Calculated properties

## B2 nickel monoaluminide [No. 221], using the RuAl cell parameters
DFT-PBEsol results
average DOS within approximately ±0.2 eV of the Fermi level: 0.463 states/eV per atom
avg. Fermi velocity vF: 6.909 10⁵ m/s
largest local magnetic moment (spin contribution): 0.000 Bohr magnetons

## TaNbAsP [Imm2], +2% uniaxial strain along [100]
PET-OMat-S (machine-learned potential) results
V/N: 17 Å3/atom

## CrMnBi2 intermetallic [No. 164]
DFT-PBE results
crystallographic density Dx: 9.245 g/cm³
mean nearest-neighbour (NN) spacing: 2.873 Å
a-axis length: 4.218 Å
unit-cell parameter c: 6.119 Å
mean distance between the bismuth site and the 6 closest atoms: 2.876 Å

## Zn4SSe2Te [Amm2]
DFT (LDA) results
a-axis length: 3.979 Å
length of lattice vector b: 7.957 Å
unit-cell parameter c: 11.23 Å
crystallographic density Dx: 5.408 g/cm³
mean nearest-neighbour (NN) spacing: 2.381 Å

## ordered Sn0.75Si0.25 [No. 115], -4.5% equibiaxial strain in (100), other strain components zero
DFT-PBE results
strain energy Es: 48.04 meV per atom
mean biaxial stress (tension positive): -5.767 GPa

## ordered HfSn0.5Si0.5O4 [No. 119]
DFT-PBEsol results
static relative permittivity: 38

## ordered Sc0.5In0.5N [No. 166]
DFT-PBE results
elastic constant C13: 87.23 GPa
elastic constant C33: 352.5 GPa
elastic constant C44: 93.44 GPa
Hill-averaged Poisson ratio: 0.243
longitudinal wave velocity of the polycrystalline aggregate: 7.183 km s⁻¹
transverse elastic wave velocity in the polycrystal: 4.184 km s⁻¹

## cubic LaAlO3 [Pm-3m]
DFT-PBE results
remark: without LO-TO splitting
ω_max(Γ): 644 cm⁻¹

## ScTaO4 [P-4m2]
DFT-PBEsol results
calculated Eg^dir: 2.895 eV

## V10BC9 [No. 156]
DFT-PBE results
V/N: 10 Å3/atom

## Ni2Au2CdGe (nickel gold cadmium germanide) [No. 187]
DFT-PBE results
V/N: 16 Å3/atom

## In3GaAl2N6 [Cm]
DFT-PBEsol results
a-axis length: 17.25 Å
length of lattice vector b: 3.320 Å
unit-cell parameter c: 5.458 Å
crystallographic density Dx: 5.866 g/cm³
mean nearest-neighbour (NN) spacing: 1.960 Å
lattice angle β of the conventional cell: 90.02 deg

## Ti [Fm-3m]
DFT-PBE results
average DOS within approximately ±0.2 eV of the Fermi level: 1.722 states/eV per atom
avg. Fermi velocity vF: 3.374 10⁵ m/s
arithmetic mean of the Voigt and Reuss shear moduli: 31.80 GPa
E_VRH: 86.88 GPa
elastic constant C11: 125.4 GPa
elastic constant C12: 99.65 GPa
observed: Ti (P63/mmc): shear modulus 43 GPa (approximate), Young's modulus 103 GPa (in compression)

## palladium silicide (Pd2Si) [No. 194], at 20 GPa
DFT-r2SCAN results
remark: doubtful
unit-cell parameter c: 5.354 Å

## silver monoxide (AgO) [No. 131], -1.6% (001) biaxial strain
DFT-PBEsol results
a-axis length: 3.175 Å
unit-cell parameter c: 5.572 Å
crystallographic density Dx: 7.324 g/cm³
mean nearest-neighbour (NN) spacing: 2.112 Å
shortest O–X distance (X in the first shell): 2.112 Å
maximum first-shell bond length around oxygen: 2.112 Å
observed: unstrained AgO (P21/c): density 7.483 g/cm³ (298 K)

## Ge3As4 [No. 220]
DFT-r2SCAN results
energy difference ΔE with respect to the P63/m phase: -48.35 meV per atom

## Co2Mn [I4/mcm]
PET-OMat-S (machine-learned potential) results
lowest optical phonon frequency at Γ (imaginary shown as negative): 50.37 cm⁻¹

## Pb2HfZrO6 [R3m]
DFT-PBE results
calculated band-gap energy: 3.1 eV

## ZrSiO4 [P21212]
MS2 results
calculated Eg^dir: 3.544 eV

## ordered In0.5Ga0.5AlSe3 [No. 8], +2.4% (001) biaxial strain
DFT-r2SCAN results
V/N: 30 Å3/atom

## molybdenum diarsenide (MoAs2) [No. 12], initial space group C2/m
DFT-PBEsol results
ΔHf: -0.3 eV atom⁻¹

## Nb2WVO8 (niobium tungsten vanadium oxide) [No. 12]
DFT-PBE results
remark: not the ground state
a-axis length: 9.715 Å
length of lattice vector b: 5.856 Å
unit-cell parameter c: 4.841 Å
crystallographic density Dx: 6.615 g/cm³
mean nearest-neighbour (NN) spacing: 1.991 Å
lattice angle β of the conventional cell: 90.41 deg

## ordered TiSi0.5Ge0.5 [No. 47], +3% (001) biaxial strain
DFT-PBE results
a-axis length: 3.771 Å
length of lattice vector b: 3.902 Å
unit-cell parameter c: 4.237 Å
crystallographic density Dx: 5.232 g/cm³
mean nearest-neighbour (NN) spacing: 2.713 Å
shortest Si–X distance (X in the first shell): 2.713 Å

## CdScAlTe4 [I-4]
DFT-r2SCAN results
harmonic average of the effective mass of holes over crystal directions: 1.113 m_e

## SbSe3 [No. 123], using the AgSe3 cell parameters
DFT-PBE results
compression modulus: 74 GPa

## ordered Zr0.5Ti0.5O2 [No. 13]
DFT-r2SCAN results
remark: without LO-TO splitting
ω_max(Γ): 814 cm⁻¹
observed: Zr0.5Ti0.5O2 (zirconium titanate, Zr/Ti disordered, Pbcn): highest zone-centre phonon 790 cm⁻¹ (powder, Raman spectroscopy)

## L10 PdZn [P4/mmm], -1.6% uniaxial strain along [001]
DFT-PBE results
V/N: 14 Å3/atom
observed: unstrained PdZn (P4/mmm): volume 14.06 Å³/atom (diffraction)

## Sr2ZrRuO6 [P4/mmm]
DFT-PBE results
a-axis length: 4.083 Å
unit-cell parameter c: 8.135 Å
crystallographic density Dx: 5.676 g/cm³
mean nearest-neighbour (NN) spacing: 2.178 Å

## Pb3Ge2Te5 [No. 166], +2% (10-10) biaxial strain
DFT (LDA) results
remark: doubtful: the gap is so narrow that the bands may be inverted
harmonic average of the effective mass of holes over crystal directions: 0.090 m_e

## WSSe [No. 187], P-6m2 ordered phase, 7% dissimilar pairs
DFT (LDA) results
calculated band-gap energy: 0.3 eV
observed: WSSe (P3m1): optical gap 1.84 eV (film, 1 layer, photoluminescence band centre)

## LuVIn intermetallic [No. 42], -0.75% (010) biaxial strain
DFT-PBEsol results
average DOS within approximately ±0.4 eV of the Fermi level: 0.701 states/eV per atom
largest local magnetic moment (spin contribution): 2.050 Bohr magnetons
strain energy Es: 1.172 meV per atom
mean biaxial stress (tension positive): -1.309 GPa

## HfSiC2 [P63mc]
HSE06@PBE results
calculated band-gap energy: 1.9 eV